compound	space group	case	theory	remark	result	measured
monoclinic InSe	C2/m	+2.4% biaxial strain in the (001) plane	PBE+D3(BJ)	-	a 12.18 Å; lattice parameter b 4.240 Å; c-axis lattice parameter 4.298 Å; theoretical density 6.219 g cm⁻³; average distance from each atom to its closest neighbor 2.696 Å; shortest In nearest-neighbour distance 2.696 Å	unstrained InSe (phase not stated): density = 5.55 g/cm³
cubic BaTiO3	Pm-3m	-1.6% uniaxial strain along [110]	RPBE	-	calculated band gap E_g 1.7 eV	unstrained BaTiO3 (Pm-3m): band gap = 3.41 eV (thermal gap from high-temperature equilibrium conductivity (above 600 C), conductivity minimum vs PO2)
SnPtS4	P-3m1	-	MACE-MPA-0+D3(BJ) (machine-learned potential)	-	shear modulus (VRH average) 22.39 GPa; E_VRH 58.14 GPa; single-crystal elastic constant C11 154.3 GPa; single-crystal elastic constant C12 57.09 GPa; single-crystal elastic constant C13 22.45 GPa; single-crystal elastic constant C33 37.06 GPa	-
Ag3AuCu2Sn2	Amm2	(001) plane strained biaxially by -2.25%, remaining dimensions unchanged	PET-OMat-S (machine-learned potential)	-	energy relative to the unstrained structure 10.59 meV per atom; average in-plane stress (tensile positive) -4.444 GPa	-
Au2In	Amm2	(001) plane strained biaxially by +3%, remaining dimensions unchanged	optB88-vdW	-	DOS near E_F (about ±0.2 eV) 0.297 states/eV per atom	-
LaFe3Si2	P6/mmm	-	GGA-PBE	-	DOS near E_F (about ±0.4 eV) 0.930 states/eV per atom; largest local magnetic moment (spin contribution) 1.583 μ_B	-
MnP-type nickel monosilicide	-	+1% biaxial strain parallel to (001)	GFN1-xTB (tight binding)	doubtful: it relaxed to a cell whose proportions differ from the given one's by over 8%; without LO-TO splitting	top zone-centre optical mode 283 cm-1	NiSi (Pnma): highest zone-centre phonon = 398 cm⁻¹ (film, Raman scattering at room temperature)
ZrSnGeSi3N8	R3m	+2.4% [0001] uniaxial strain, lateral dimensions fixed	GLLB-SC	-	calculated E_g^dir 1.842 eV	-
ordered Sn1.5Ge0.5C	Cmc21	-	GGA-PBE	-	theoretical density 6.209 g cm⁻³; average distance from each atom to its closest neighbor 2.292 Å; a 3.803 Å; lattice parameter b 20.09 Å; c-axis lattice parameter 6.341 Å; first-shell ⟨d⟩ at the Sn site 2.255 Å	-
Ga3As2Sb	I-4m2	cell parameters taken from In3As2Sb	GGA-PBEsol	-	average distance from each atom to its closest neighbor 2.683 Å; average Ga-site bond length (4 nearest neighbors) 2.702 Å	-
BiCu3S3	R-3	-1.6% biaxial strain parallel to (0001)	GGA-PBEsol	-	calculated band gap E_g 0.7 eV	unstrained BiCu3S3 (wittichenite, P212121): band gap = 1.2 eV
novgorodovaite (CaCH2O3Cl)	-	(001) plane strained biaxially by -1.5%, remaining dimensions unchanged	r²SCAN	-	average distance from each atom to its closest neighbor 1.403 Å; shortest Ca nearest-neighbour distance 2.406 Å; longest Ca bond length in the first coordination shell 2.469 Å	-
LiMgH2	P4/mmm	at a pressure of 10 GPa	DFT-LDA	-	DOS near E_F (about ±0.2 eV) 0.197 states/eV per atom; mean carrier speed at the Fermi energy 6.738 10⁵ m/s	-
δ-molybdenum mononitride	P63mc	-	rev-vdW-DF2	-	volume 10 Å³/atom	volume = 10.01 Å³/atom (diffraction)
AgAuGa2O4	P-6m2	-	MACE-MPA-0 (machine-learned potential)	-	incompressibility 135 GPa	-
beta-tin	-	-	PET-OMAD-S (machine-learned potential)	-	volume 27 Å³/atom	volume = 27.05 Å³/atom (diffraction)